Calculated properties

Within HSE06, ordered Ga0.5Al0.5As0.5Sb0.5 (P3m1) is found to have a calculated E_g^dir of 0.907 eV.
Within HISS, AsFe2LaSb (Cmcm) (remark: doubtful: the cell isn't fully relaxed) is found to have a volume per atom of 22 Å³/atom.
Within LDA, ordered BiSbS0.5Se0.5Te2 (Cm) (-2% uniaxial strain along [001]) is found to have a calculated E_g^dir of 0.473 eV.
Co2Ni2SnY (Cmmm) was studied in PET-OMat-S (machine-learned potential), where its transverse elastic wave velocity in the polycrystal equals 2.763 km s⁻¹ and its Debye temperature Θ_D from the average sound velocity equals 369.9 K.
ZrNiCuIn (F-43m) was studied in SCAN+rVV10, where its formation energy from the elements equals -0.4 eV/atom.
Bi2CaIn4 (C2/m) was studied in PBEsol, where its lowest Γ-point phonon frequency excluding acoustic modes (imaginary reported as negative) equals 39.99 1/cm.
Within PBEsol, Al3AsNP (Imm2) (at 7.5 GPa) is found to have a volume per atom of 16 Å³/atom.
ordered Ba2Mg0.5Cd0.5 (P4/mmm) was studied in r2SCAN (remark: without LO-TO splitting), where its ω_max(Γ) equals 160 1/cm.
Al2Te3 (I41md) was studied in HSE06, where its calculated E_g^dir equals 2.625 eV. In the lab, Al2Te3 (hexagonal, P63mc) shows a band gap of 2.3 eV.
Within HSE06, AgCd2AlS4 (I-42m) is found to have a calculated E_g^dir of 2.519 eV.
Mo2Co2PtNi (P4/mmm) was studied in LDA (remark: doubtful: it includes the strain energy of another functional's geometry), where its formation energy from the elements equals 0.1 eV/atom.
Within SCAN, Br4HgNa2 (Cmmm) is found to have a formation energy from the elements of -1.3 eV/atom.
ordered CoPt4Zn0.5Cd0.5 (I4/mmm) (at 5 GPa) was studied in PBEsol, where its volume per atom equals 14 Å³/atom.
Within HSE06+D3, AlCl2CrO2 (Pmm2) is found to have a lowest Γ-point phonon frequency excluding acoustic modes (imaginary reported as negative) of 107.2 1/cm.
Within r2SCAN, AlN2STi4 (P-6m2) is found to have a calculated density of 4.576 g/cc, an avg. NN distance r_NN of 2.234 angstrom, an a-axis lattice constant of 3.078 angstrom, a c-axis length of 12.32 angstrom and a mean distance between the nitrogen site and the 6 closest atoms of 2.100 angstrom.
Within HSE06, AlMo2 (Cmcm) is found to have a calculated bandgap energy of 0.0 eV.
Within r2SCAN, LiNbO3-type ZnSnO3 (R3c) (+2.25% uniaxial strain along [0001]) is found to have a ΔE vs. the undeformed cell of 3.639 meV atom⁻¹ and a uniaxial tensile stress (negative in compression) of 4.645 GPa.
Within HSE06, Pb3As4 (P-43m) (remark: doubtful: it includes the strain energy of another functional's geometry) is found to have a formation energy from the elements of 0.2 eV/atom.
Within WC, wurtzite BP is found to have a volume per atom of 12 Å³/atom. As measured, BP (F-43m) has a volume of 11.68 Å³/atom (diffraction).
CuLuO2 (P63/mmc) (-1% biaxial strain in the (10-10) plane) was studied in PBEsol, where its calculated E_g^dir equals 2.506 eV.
Within r2SCAN, Ga4PN2Sb (Pm) is found to have a calculated density of 5.708 g/cc, an avg. NN distance r_NN of 2.094 angstrom, an a-axis lattice constant of 5.021 angstrom, a unit cell dimension b of 3.535 angstrom, a c-axis length of 7.534 angstrom and a conventional unit-cell parameter β of 90.46 °.
Mg2Se4Si (I-42m) was studied in MS-PBEl (remark: doubtful), where its hole effective mass (harmonic mean over directions) equals 1.401 mₑ.
Within MACE-MPA-0+D3(BJ) (machine-learned potential), ordered ScBr2I0.5Cl0.5 (Cm) (remark: without LO-TO splitting) is found to have an ω_max(Γ) of 305 1/cm.
GeIKO6 (P312) was studied in optB88-vdW, where its compression modulus equals 57 GPa.
CdAl2SeTe3 (P1) (-1.5% uniaxial strain along [010]) was studied in r2SCAN, where its ΔE vs. the undeformed cell equals 0.672 meV atom⁻¹ and its uniaxial tensile stress (negative in compression) equals -0.457 GPa.
Within r2SCAN, rock-salt GaN (Fm-3m) (remark: without LO-TO splitting) is found to have an ω_max(Γ) of 264 1/cm. In experiments on GaN (F-43m), the highest zone-centre phonon is 552 cm⁻¹.
Within MACE-MPA-0 (machine-learned potential), BeHgTe3Zn (Imm2) is found to have a volume per atom of 29 Å³/atom.
ordered In0.5Ga0.5As0.25P0.75 (R3m) (at 0.5 GPa) was studied in PBEsol, where its lowest Γ-point phonon frequency excluding acoustic modes (imaginary reported as negative) equals 39.87 1/cm.
GaAl3N4 (Amm2) was studied in HSE06, where its calculated E_g^dir equals 4.502 eV. As measured, Al0.75Ga0.25N (alloy, wurtzite, P63mc) has a band gap of 5.25 eV (film, 300 K, deep-UV photoluminescence).
Within PBEsol, Ag2CuAsTe4 (I-4) is found to have a formation energy from the elements of 0.0 eV/atom.
Within TASK, MgCdPb2Sb4 (I-4) is found to have an electronic DOS in a window of about ±0.2 eV centered on the Fermi energy of 0.020 states/eV per atom.
Within PET-OMAD-S (machine-learned potential), AsB2Sb (P-4m2) (remark: without LO-TO splitting) is found to have an ω_max(Γ) of 665 1/cm.